| compound | space group | case | method | theoretical Eg [eV] | experiment |
|---|---|---|---|---|---|
| Ba2GdInTe5 | Cmc21 | structure from r2SCAN with the rVV10 vdW correction | PBE0 | 2.02 | - |
| PbCuAsS3 | Pmn21 | geometry: r2SCAN | DFT-HSE06 | 1.72 | band gap = 1.31 eV (orthorhombic) |
| calcite-type FeBO3 | R-3c | on the r2SCAN+U structure | G₀W₀@HSE06 | 4.87 | - |
| β-CdTeO3 | Pnma | - | r²SCAN0 | 4.91 | CdTeO3 (phase not stated): band gap = 3.9 eV (direct) |
| Ba6SbB3S12 | P21/c | structure from r2SCAN with the rVV10 vdW correction | G₀W₀@r²SCAN | 3.96 | - |
| lithium fluoride (LiF) | - | - | DFT-HSE06 | 11.52 | band gap = 14.2 eV |
| rock-salt strontium sulfide | - | - | r²SCAN0 | 4.40 | band gap = 4.3 eV (face-centred cubic) |
| scheelite-type CaMoO4 | I41/a | - | r²SCANh | 4.73 | band gap = 3.79 eV (tetragonal scheelite, powder, UV-vis diffuse reflectance) |